DFT results

Experimentally, BaV2O6 (C222) has a bulk modulus of 50 GPa (powder X-ray diffraction in a diamond anvil cell below 4 GPa). Within r2SCAN meta-GGA, BaV2O6 (barium metavanadate) (C222, No. 21) is found to have a pressure coefficient of the highest-frequency mode of 3.8 cm-1/GPa, a Grueneisen coefficient of the highest-lying vibrational mode of 0.21, a lowest mode Grüneisen constant from 50 cm-1 upwards of -2.1 and an incompressibility of 56 GPa.
Within HSE06 + spin-orbit coupling, holes in GaTe (gallium telluride) (R3m, No. 160) is found to have a peak thermoelectric power factor per relaxation time at 300 K of 2.9 ×10¹⁰ W/(m K² s), a peak thermoelectric power factor per relaxation time at 600 K of 8.0 ×10¹⁰ W/(m K² s) and a peak thermoelectric power factor per relaxation time at 900 K of 14 ×10¹⁰ W/(m K² s).
Within r²SCAN+U, CrMnNaF6 (P321, No. 150) (at 600 K) is found to have a third- to second-order force ratio F3/F2 in percent at classical thermal displacements of 28, a four-phonon scattering as a percentage of all scattering of heat-carrying phonons of 18 and a coherences' conductivity κC as a percentage of total lattice thermal conductivity of 47.
Within r2SCAN meta-GGA, Ti3Sm2BaO10 (Cmcm, No. 63) (remark: has imaginary modes) is found to have a largest imaginary phonon frequency of -131 1/cm, a largest phonon frequency in the Brillouin zone of 878 1/cm and a maximum ωLO(Γ) of 878 1/cm.